Calculated properties

rVV10 run on rucklidgeite (Bi2PbTe4) (R-3m) finished: V/N = 36.0 A^3/atom
PET-OMAD-S (machine-learned potential) run on AuLi3S2 (Ibam) finished: V/N = 16.6 A^3/atom; vs measured: volume 17.04 Å³/atom (153 K, diffraction)
PBE+D3(BJ) run on BrClMgNa4Te2 (I4mm) finished: V/N = 26.1 A^3/atom
PBE run on ordered Sn0.25Ge0.5Si0.25O2 (Pm) finished: V/N = 10.0 A^3/atom
TPSS run on ordered ScIn0.5Ga0.5O3 (R3) finished: V/N = 11.6 A^3/atom
PET-OMAD-S+D3(BJ) (machine-learned potential) run on Br2NbP2Sc (Pm) finished: V/N = 21.5 A^3/atom
bond-order (force field) run on ordered Zn0.25Cd0.75Te (P-43m) finished: V/N = 32.3 A^3/atom
r²SCAN run on AuCuY2 (Fm-3m) finished: V/N = 22.0 A^3/atom
PET-OMat-S (machine-learned potential) run on ordered Cd0.5Mg0.25Hg0.25S0.5Se0.5 (Pm) finished: V/N = 27.4 A^3/atom
Stillinger-Weber (force field) run on ordered Cd0.5Hg0.25Zn0.25S (Amm2) finished: V/N = 23.6 A^3/atom
PBEsol+U run on O6Si2Ti (C2) finished: V/N = 13.6 A^3/atom
r²SCAN run on ordered Ta0.25Nb0.75C (Pm-3m) finished: V/N = 11.2 A^3/atom